Ag2HgS2Se2Sn in C2 / HSE06 / calculated energy band gap 0.70 eV
MgSe3Zn2 in Cc / evGW0 / calculated energy band gap 3.50 eV
U2Ru6B in Fm-3m / r2SCAN / calculated energy band gap 0.00 eV
CrO4Zn in Cmcm / HSE06 / calculated energy band gap 3.38 eV
SrAl2O4 in P21 / evGW0 / calculated energy band gap 7.67 eV [measured: optical gap = 6.5 eV (onset of fundamental absorption in VUV spectra)]
Ca2In2S5 in P-3m1 / HSE06 / calculated energy band gap 1.67 eV
Ag16ScGa15Te8S24 in P1 / r²SCANh / calculated energy band gap 2.04 eV
Ba2Mg3F10 in C2/m / HSE06 / calculated energy band gap 9.60 eV
SSeSi in P2_1/c / DD-r²SCANH with spin-orbit coupling / calculated energy band gap 4.38 eV
GeO6Rb2Te in Imma / r2SCAN / calculated energy band gap 0.72 eV
Hg2In2Te in R-3m / HSE06 / calculated energy band gap 0.00 eV
In36RuSe18Te17 in Cm / r²SCAN+rVV10 / calculated energy band gap 0.56 eV
Mg2MnWO6 in P21/c / HSE06 / calculated energy band gap 2.54 eV
O4PdSb in I4_1md / r2SCAN / calculated energy band gap 0.00 eV
α-SnTe / r2SCAN / calculated energy band gap 0.39 eV [measured: SnTe (rock salt): band gap = 0.18 eV (300 K, direct)]
CaO3Zr in R3c / G0W0 with spin-orbit coupling / calculated energy band gap 6.70 eV
GeLi2O4Pb in I-42m / HSE06+D3 / calculated energy band gap 3.87 eV
CaO27Sr26 in Fm-3m / r²SCAN0 / calculated energy band gap 5.86 eV
Bi6MoO12 in R-3, start: HSE06 / G₀W₀@HSE06 with spin-orbit coupling / calculated energy band gap 2.86 eV
PSe3Zr3 in P2_1/m / r2SCAN / calculated energy band gap 0.00 eV
Cl2K4Se in I4_1/amd / DD-r²SCANH with spin-orbit coupling / calculated energy band gap 4.81 eV
CdC4HO4N3·2H2O in P21/c / HSE06 / calculated energy band gap 5.40 eV
HoITe in Pmmn / HSE06 (remark: 4f levels left out) / calculated energy band gap 2.01 eV
Al48Ge11O96Sn in C2/m / HSE06 / calculated energy band gap 5.90 eV